Calculated properties

Q: What does r2SCAN give for HfTiSi4C6 [Cm]?
A: The ρ_calc is 4.887 g/cm^3, the avg. NN distance rNN is 1.920 Å, the lattice parameter a is 5.531 Å, the cell length b is 9.726 Å, the lattice parameter c is 5.520 Å and the β angle of the conventional unit cell is 110.0 degrees.

Task: estimate the HSE12s result for Pb2FeTaO6 [Pmm2] (-1% uniaxial strain along [001]) (remark: not the ground state).
Answer: largest single-site spin moment (m_max) 4.333 Bohr magnetons
In the lab, unstrained Pb2FeTaO6 (alloy, R3m) shows an ordered moment of 3.08 μB (for Fe, 10 K, neutron powder diffraction).

Task: estimate the PBEsol result for PbSn4HgSe6 [P2/m] (+1% biaxial strain in the (010) plane).
Answer: density of states within about 0.4 eV of the Fermi energy 0.268 states/eV per atom, E(ε) − E(0) 1.236 meV per atom and average of the two in-plane principal stresses (tension taken as positive) 0.726 GPa

Task: estimate the LDA result for LaHfPO6 [P312].
Answer: hole eff. mass (directional harmonic avg.) 1.183 m_0

Task: estimate the PBEsol result for Co2NiAg [P21/m].
Answer: vL (polycrystal) 5.375 km/s, polycrystalline shear wave velocity 2.756 km/s and Debye temperature from elastic wave velocities 400.7 K

Task: estimate the PBEsol result for PbBiAsO5 [P-1].
Answer: mean atomic volume 16.0 Å^3/atom

Task: estimate the r2SCAN result for Nb3C4 [Immm].
Answer: mean atomic volume 10.5 Å^3/atom

Task: estimate the MS0 result for CaV2O6 [C2/m] (-1.5% uniaxial strain along [010]) (remark: doubtful).
Answer: hole eff. mass (directional harmonic avg.) 3.983 m_0

Task: estimate the r2SCAN+D3(BJ) result for Hf2ZrSnS8 [P2/m].
Answer: relative energy vs. P2 ordering -0.832 meV per atom

Q: What does HSE06 give for Na3AsS4 [Pmn2_1] (on the lattice of Ag3AsS4)?
A: The calculated min. direct gap is 3.082 eV.

Q: What does WC give for InAl2GaP3As [Pm] (remark: doubtful: it includes the strain energy of another functional's geometry)?
A: The heat of formation is -0.42 eV atom⁻¹.

Task: estimate the MACE-MPA-0 (machine-learned potential) result for Zr2AlB [R-3m].
Answer: bulk modulus B0 108 GPa

Task: estimate the HSE06 result for Heusler TiCu2Al (+2.4% biaxial strain in the (111) plane).
Answer: calculated band gap 0.00 eV

Q: What does HSE06 give for CeP5 [P2_1/m] (remark: doubtful: it includes the strain energy of another functional's geometry)?
A: The heat of formation is -0.70 eV atom⁻¹.

Task: estimate the MACE-MPA-0 (machine-learned potential) result for Nb2Ru3 [I4/mmm].
Answer: single-crystal elastic constant C44 66.19 GPa and isotropic Poisson ratio (VRH) 0.401

Q: What does MACE-MPA-0 (machine-learned potential) give for Sr2Ag2Bi2Se3S3 [Pm]?
A: The mean atomic volume is 27.1 Å^3/atom.

Q: What does HISS give for Rh2Cu3Pt3 [C222] (on the lattice of Rh2Ir3Pt3)?
A: The calculated band gap is 0.00 eV.

Task: estimate the optB88-vdW result for W2TaSe6 [Cm] (remark: doubtful: it includes the strain energy of another functional's geometry).
Answer: heat of formation -0.63 eV atom⁻¹

Q: What does r2SCAN give for Ir2AgRu4 [Imm2] (at 6 GPa)?
A: The lattice parameter a is 2.696 Å, the cell length b is 3.792 Å, the lattice parameter c is 19.13 Å, the ρ_calc is 15.22 g/cm^3, the avg. NN distance rNN is 2.643 Å and the minimum first-shell distance around Ag is 2.696 Å.

Q: What does HSE06 give for Ta2WVSe8 [P3m1] (on the lattice of Ta2WVS8) (remark: doubtful)?
A: The density of states within about 0.4 eV of the Fermi energy is 0.268 states/eV per atom and the degree of spin polarisation around EF is 1.59 %.

Q: What does HSE06 give for NaAg3HfTe4 [P-43m] (+2.4% uniaxial strain along [001])?
A: The calculated min. direct gap is 2.936 eV, the hole eff. mass (directional harmonic avg.) is 0.520 m_0, the E(ε) − E(0) is 2.452 meV per atom and the σ_uniaxial (tensile > 0) is 0.659 GPa.

Q: What does PBEsol give for Pb3GeS3Se [R3m]?
A: The heat of formation is -0.45 eV atom⁻¹.

Task: estimate the MACE-MPA-0 (machine-learned potential) result for Zn2GaPN4 [I-4].
Answer: heat of formation -0.46 eV atom⁻¹

Q: What does optB86b-vdW give for Hf2N2Se [P-3m1]?
A: The mean atomic volume is 14.9 Å^3/atom.